Calculated properties

| formula | space group | method | remark | result | experimental value |
|---|---|---|---|---|---|
| CaEu$_{2}$As$_{4}$ | Fdd2 | r2SCAN+rVV10 | - | max. atomic moment 6.75 Bohr magnetons; saturation magnetization 0.92 T; magnitude of the spin polarization at the Fermi level 84 %; energy of the lowest non-ferromagnetic order relative to the ferromagnetic state 12 meV per magnetic atom | - |
| Ce$_{9}$Cu$_{2}$O$_{20}$ | I4$_{1}$/a | r2SCAN+U | the magnetic order is undecided | max. atomic moment 0.61 Bohr magnetons; saturation magnetization 0.00 T; energy of the lowest non-ferromagnetic order relative to the ferromagnetic state -1 meV per magnetic atom | - |
| CaCu7Mn4AlGe3Se16 | P1 | HSE06 hybrid DFT | - | max. atomic moment 4.42 Bohr magnetons; saturation magnetization 0.00 T | - |
| Sr$_{8}$Fe$_{7}$WO$_{24}$ | Pm-3m | r2SCAN+U | - | max. atomic moment 3.81 Bohr magnetons; saturation magnetization 0.74 T; magnitude of the spin polarization at the Fermi level 100 %; energy of the lowest non-ferromagnetic order relative to the ferromagnetic state 6 meV per magnetic atom | - |
| CsCu$_{6}$O$_{8}$ | C2/m | r2SCAN meta-GGA | the magnetic order is undecided | max. atomic moment 0.52 Bohr magnetons; saturation magnetization 0.04 T | - |
| PdTi$_{16}$V$_{7}$O$_{40}$ | P-1 | HSE06 hybrid DFT | the magnetic order is undecided | max. atomic moment 2.10 Bohr magnetons; saturation magnetization 0.12 T; energy of the lowest non-ferromagnetic order relative to the ferromagnetic state -9 meV per magnetic atom | - |
| Ni$_{5}$Pd | Cmmm | r2SCAN meta-GGA | - | max. atomic moment 0.86 Bohr magnetons; saturation magnetization 0.71 T; magnitude of the spin polarization at the Fermi level 77 %; energy of the lowest non-ferromagnetic order relative to the ferromagnetic state 82 meV per magnetic atom | - |
| Ni6PtO8 | Fm-3m | r2SCAN meta-GGA | - | max. atomic moment 1.59 Bohr magnetons; saturation magnetization 0.00 T; energy of the lowest non-ferromagnetic order relative to the ferromagnetic state -151.3 meV per magnetic atom | - |
| PbBi$_{14}$TcAs$_{8}$S$_{12}$ | Cm | r2SCAN+rVV10 | - | max. atomic moment 1.83 Bohr magnetons; saturation magnetization 0.00 T; energy of the lowest non-ferromagnetic order relative to the ferromagnetic state -33 meV per magnetic atom | - |
| Zr4MoC2N2 | I4/mmm | r2SCAN meta-GGA | - | max. atomic moment 0.76 Bohr magnetons; saturation magnetization 0.00 T; magnitude of the spin polarization at the Fermi level 0.00 %; energy of the lowest non-ferromagnetic order relative to the ferromagnetic state -44.6 meV per magnetic atom | - |
| Ba$_{11}$BiCu$_{6}$W$_{6}$O$_{36}$ | P1 | r2SCAN+U | - | max. atomic moment 0.73 Bohr magnetons; saturation magnetization 0.01 T; energy of the lowest non-ferromagnetic order relative to the ferromagnetic state -14 meV per magnetic atom | - |
| CuCrO$_{2}$ (copper(I) chromite) | R-3m | r2SCAN+U | - | max. atomic moment 2.44 Bohr magnetons; saturation magnetization 0.00 T; energy of the lowest non-ferromagnetic order relative to the ferromagnetic state -7 meV per magnetic atom | ordered moment = 2.8 μB (for Cr, give or take 0.2, the largest moment of an elliptical helix, at 5 K, by neutron diffraction, on a single crystal) |